First-principles data

With DFT (PBE), we obtain for TlMo3N (Pm-3m) (on the lattice of Ti3TlN) a bulk modulus of 219 GPa.

With PET-OMat-S (machine-learned potential), we obtain for Ni6PtMn (P4/mmm) a bulk modulus of 183 GPa.

Calculations on Co (Fm-3m) with DFT-LDA yield a bulk modulus of 264 GPa. When it is measured, the bulk modulus is 182 GPa (300 K).

With DFT (PBE), we obtain for fluorite-type HgF2 a bulk modulus of 86 GPa. When it is measured, the bulk modulus is 94.4 GPa (powder, high-pressure X-ray diffraction).

Calculations on full-Heusler Ru2AlTi with r2SCAN meta-GGA yield a bulk modulus of 228 GPa.

Calculations on ZrCs2PCl (P-6m2) with PET-OMat-S (machine-learned potential) yield a bulk modulus of 23 GPa.

With r2SCAN meta-GGA, we obtain for NbSiP (P4/nmm) (on the lattice of NbSiAs) a bulk modulus of 130 GPa.

Calculations on wurtzite GaSb (P63mc) with r2SCAN meta-GGA yield a bulk modulus of 54 GPa. In the lab, GaSb (F-43m) shows a bulk modulus of 57 GPa.

With r2SCAN meta-GGA, we obtain for half-Heusler NiScSb a bulk modulus of 113 GPa.

With PET-OMAD-S (machine-learned potential), we obtain for Hf3BC2 (I4/mmm) a bulk modulus of 220 GPa.

Calculations on wurtzite InN with DFT-LDA yield a bulk modulus of 144 GPa. Experimentally, it has a bulk modulus of 144 GPa (wurtzite, X-ray diffraction).

Calculations on zinc-blende GaP (F-43m) with DFT (PBEsol) yield a bulk modulus of 85 GPa. Measurements on it find a bulk modulus of 88.7 GPa (zincblende).